Calculated properties

- SiIn [Pm-3m, no. 221]: PET-MAD-S 1.6 (machine-learned potential) relative energy vs. the I-4m2 polymorph 140.7 meV/atom
- Na3H6TaO7 [R3], +2.4% biaxial strain in the (0001) plane, other dimensions held: PET-MAD-S 1.6+D3(BJ) (machine-learned potential) strain energy 3.279 meV/atom, mean biaxial stress (tension positive) 2.161 GPa
- cesium peroxide [Immm, no. 71]: PBE mean atomic volume 28 Å³/atom [observed: volume 26.11 Å³/atom (diffraction)]
- MgPb<sub>2</sub>S<sub>2</sub>Se [Imm2, no. 44], biaxial ε<sub>∥</sub> = -4.5%, (001) plane: PET-OMat-S (machine-learned potential) strain energy 32.81 meV/atom, mean biaxial stress (tension positive) -4.865 GPa
- HfNb<sub>3</sub>C<sub>4</sub> [P-43m, no. 215]: PET-OMAD-S (machine-learned potential) (remark: without LO-TO splitting) highest Γ-point phonon frequency 704 cm-1
- Hf3Zr2C5 [R-3m], +1.8% shear strain between [0001] and [1-100]: revPBE calculated E<sub>g</sub> 0.0 eV
- MgRh<sub>2</sub>Al [Fm-3m, no. 225]: MACE-MPA-0 (machine-learned potential) (remark: without LO-TO splitting) highest Γ-point phonon frequency 321 cm-1
- calcium lanthanum sulfide [I-42d, no. 122], +2% equibiaxial strain in (001), other strain components zero: vdW-DF2 effective mass of electrons 0.69 m_e
- In<sub>2</sub>GaP<sub>2</sub>As [Imm2, no. 44]: PBEsol lowest zone-center optical phonon frequency (negative if imaginary) 65.37 cm-1
- MgSnO<sub>2</sub> [Imma, no. 74], under an applied pressure of 4 GPa: PBE+D3(BJ) mean atomic volume 15 Å³/atom
- hcp metallic lead: WC mean atomic volume 30 Å³/atom [observed: volume 29.31 Å³/atom (diffraction)]
- cubic diamond (carbon), -1.5% equibiaxial strain in (001), other strain components zero: PBEsol+D3 m<sub>h</sub>* (harmonic average over directions) 0.338 m_e [observed: unstrained C (diamond, Fd-3m): hole mass 1.1 m_e (300 K)]